First-principles data

TPSS run on cesium strontium iodide (Pm3̄m, cubic) (remark: doubtful) finished: hole eff. mass (directional harmonic avg.) = 1.341 mₑ
PET-OMat-S (machine-learned potential) run on CrHfN₂ (P3̄m1, trigonal) finished: bulk modulus B = 223 GPa
bond-order (force field) run on CdTe₄Zn₃ (P3m1, trigonal), -2.4% biaxial strain parallel to (0001) finished: mean atomic volume = 28.1 Å^3/atom
MACE-MPA-0 (machine-learned potential) run on calcium monosilicide (P6₃/mmc, hexagonal) finished: ΔEf = -0.03 eV per atom; vs observed: CaSi (Cmcm): formation enthalpy = -99.21 kJ/mol, or -0.5141 eV/atom (powder, 298 K, Knudsen effusion mass spectrometry and microbalance)
PET-OMat-S (machine-learned potential) run on FeNiPt (P3m1, trigonal) finished: elastic modulus C44 = 68.60 GPa, Voigt-Reuss-Hill Poisson ratio ν_VRH = 0.311, vL (polycrystal) = 4.834 km s⁻¹, S-wave velocity of the polycrystalline material = 2.534 km s⁻¹, Debye characteristic temperature from elastic data = 358.4 K
optB88-vdW run on In6TeSSe4 (Cm) finished: average electron effective mass = 0.19 mₑ
DFT-LDA run on tetrataenite (FeNi), P4/mmm before relaxation finished: ΔEf = -0.04 eV per atom
r2SCAN meta-GGA run on palladium thiophosphate (P3̄m1, trigonal), -1.5% biaxial strain parallel to (0001) finished: hole eff. mass (directional harmonic avg.) = 1.147 mₑ
DFT-LDA run on NiPt (P-6m2), +3.6% uniaxial strain along [0001] finished: mean atomic volume = 13.0 Å^3/atom
DFT-LDA run on GeSc₂Se₄, nanosheet (remark: doubtful) finished: WF = 5.41 eV
DFT-LDA run on Se₃Te₅V₂W₂ (P3m1, trigonal), spin polarization neglected (remark: doubtful) finished: D(E) averaged from about 0.4 eV below to about 0.4 eV above EF = 0.510 states/eV per atom
DFT (PBEsol) run on SnGe2SiO8 (Pm), -1.5% uniaxial strain along [010] finished: maximum distance from Si to its first-shell neighbors = 1.846 angstrom, ⟨ε⊥⟩ = 0.511 %
PET-OMat-S (machine-learned potential) run on MnFeCo3Pd3 (R-3m) (remark: without LO-TO splitting) finished: ω_max(Γ) = 287 cm⁻¹
DFT-LDA run on CoPt3Ni4Si8 (Pm) finished: calculated VBM–CBM gap = 0.00 eV
r2SCAN meta-GGA run on N₂NbTa (Imm2, orthorhombic) finished: crystallographic density Dx = 11.56 g/cm3, average nearest-neighbor distance ⟨dNN⟩ = 2.227 angstrom, a-axis length = 2.946 angstrom, lattice parameter b = 5.766 angstrom, c-axis length = 5.103 angstrom, avg. NN distance at the Nb site (6 neighbors) = 2.231 angstrom
DFT (PBE) run on AlBi₂O₆Ti (P4/mmm, tetragonal), 6 GPa finished: mean atomic volume = 11.4 Å^3/atom
r2SCAN+rVV10 run on ZrVF6 (I4/mmm) finished: maximum local spin moment = 2.202 μB
DFT (PBEsol) run on germanium(II) telluride, nanosheet (remark: doubtful) finished: average electron effective mass = 0.10 mₑ
MACE-MPA-0 (machine-learned potential) run on wurtzite gallium monoarsenide, with the lattice vectors of AlAs finished: arithmetic mean of the Voigt and Reuss shear moduli = 32.57 GPa, Young's modulus (Voigt–Reuss–Hill average) = 84.53 GPa, elastic modulus C11 = 115.7 GPa, elastic modulus C12 = 53.39 GPa, elastic modulus C13 = 35.78 GPa, elastic modulus C33 = 146.0 GPa; vs observed: unstrained GaAs (F-43m): shear modulus = 46.6 GPa; unstrained GaAs (zincblende, F-43m): Young's modulus = 120 GPa
DFT (PBEsol) run on CoLa₂Ni (R3m, rhombohedral), 6 GPa finished: D(E) averaged from about 0.2 eV below to about 0.2 eV above EF = 1.241 states/eV per atom
PET-MAD-S 1.6+D3(BJ) (machine-learned potential) run on In3GaAlSb5 (Cm), +0.5% uniaxial strain along [100] finished: mean atomic volume = 32.1 Å^3/atom
RPBE run on Ta2AsP (Imm2), -3% biaxial strain in the (001) plane, other dimensions held finished: D(E) averaged from about 0.2 eV below to about 0.2 eV above EF = 0.121 states/eV per atom
DFT (PBE) run on Hf₃O₈W (Cmmm, orthorhombic), -1.5% biaxial strain parallel to (001) (remark: doubtful) finished: D(E) averaged from about 0.4 eV below to about 0.4 eV above EF = 0.530 states/eV per atom
DFT-LDA run on La₂O₉Si₃ (P6₃/m, hexagonal) finished: a-axis length = 6.657 angstrom, c-axis length = 10.04 angstrom, crystallographic density Dx = 4.361 g/cm3, average nearest-neighbor distance ⟨dNN⟩ = 1.723 angstrom